Simulation summary

[DFT-r2SCAN] Fe2PdPt6 [C2/m]: V/N = 14.7 A^3/atom
[DFT-r2SCAN] Zr2O3 (dizirconium trioxide) [Pnma]: V/N = 11.2 A^3/atom
[r2SCAN+rVV10] Rb3PaS8 [I-42m]: V/N = 29.1 A^3/atom
[DFT-r2SCAN] CuAu6Zn8 [R-3]: V/N = 17.1 A^3/atom
[r2SCAN+rVV10] C14H14O3S [P-1]: V/N = 9.1 A^3/atom
[r2SCAN+rVV10] Rb3RhCl7 [P4/mbm]: V/N = 28.4 A^3/atom
[DFT-r2SCAN] Mg3Al4 [R-3m]: V/N = 19.3 A^3/atom
[DFT-r2SCAN] BaPr2FeS5 [I4/mcm]: V/N = 23.7 A^3/atom
[r2SCAN+rVV10] SrPdTe [I41md]: V/N = 26.8 A^3/atom
[DFT-r2SCAN] PtCu2Au [Cmmm]: V/N = 13.9 A^3/atom
[DFT-r2SCAN] Ti3Mo13 [Amm2]: V/N = 15.6 A^3/atom
[DFT-r2SCAN] WFeIr2 [Pmmm]: V/N = 14.1 A^3/atom
[r2SCAN+rVV10] Pd5AlI2 [I4/mmm]: V/N = 20.3 A^3/atom [experiment: volume 20.07 Å³/atom (diffraction)]
[r2SCAN+U+rVV10] RbCrSn2Cl8 [P-1]: V/N = 27.7 A^3/atom
[DFT-r2SCAN] BaMgIrZn2 [P4/mmm]: V/N = 24.1 A^3/atom
[DFT-r2SCAN] MnPt15In4 [P4/mmm]: V/N = 15.9 A^3/atom
[DFT-r2SCAN] HfCuGe [Pnma]: V/N = 15.7 A^3/atom
[DFT-r2SCAN] MgCoNiIn [F-43m]: V/N = 14.6 A^3/atom
[DFT-r2SCAN] HfPdGa2 [Cmcm]: V/N = 16.4 A^3/atom
[DFT-r2SCAN] YScAsSe [R3m]: V/N = 22.7 A^3/atom
[r2SCAN+rVV10] C22H18Ag4N4O8 [P-1]: V/N = 9.6 A^3/atom
[DFT-r2SCAN] NiPd3Sn2 [Ibam]: V/N = 16.8 A^3/atom
[DFT-r2SCAN] Zr2NbAg [P4/mmm]: V/N = 20.3 A^3/atom
[r2SCAN+rVV10] GaSnSe [R-3m]: V/N = 28.1 A^3/atom
[r2SCAN+rVV10] LaYBi [Cmcm]: V/N = 31.2 A^3/atom
[DFT-r2SCAN] ZrIrPdSn [F-43m]: V/N = 17.6 A^3/atom
[DFT-r2SCAN] SrPdO3 [R-3c]: V/N = 12.3 A^3/atom
[DFT-r2SCAN] CsRb2CdF6 [P-1]: V/N = 21.4 A^3/atom
[r2SCAN+rVV10] Mo3S7Cl4 [P21/c]: V/N = 23.6 A^3/atom [experiment: volume 23.80 Å³/atom (diffraction)]
[DFT-r2SCAN] Ac6NpO12 [R-3]: V/N = 18.2 A^3/atom
[r2SCAN+rVV10] C9H5CrNO4 [P21/c]: V/N = 10.6 A^3/atom
[r2SCAN+rVV10] C12N2F10 [C2/c]: V/N = 11.1 A^3/atom [experiment: volume 12.19 Å³/atom (298 K, diffraction)]